| crystal | space group | case | functional | remark | result | measured |
|---|---|---|---|---|---|---|
| HfRhGe | P6̄2m | at 2 GPa | DFT-PBEsol | - | lattice parameter along the a axis 6.534 Å; unit cell dimension c 3.886 Å; ρ_calc 12.28 g/cm^3; average distance from each atom to its closest neighbor 2.591 Å | HfRhGe (P-62m) at ambient pressure: a = 6.591, c = 3.882 Å (X-ray powder diffraction) |
| HgZnSe2 | P3m1 | at 1 GPa | LAK | - | theoretical minimum direct band gap 0.416 eV | - |
| ThO₂ | Fm3̄m | +5.4% shear strain between [001] and [110] | HSEsol | - | theoretical VBM–CBM gap 6.04 eV | unstrained ThO2 (Fm-3m): band gap = 5.5 eV (approximate) |
| K3P | P63/mmc | - | DFT-PBE | without LO-TO splitting | top zone-centre optical mode 165 cm⁻¹ | - |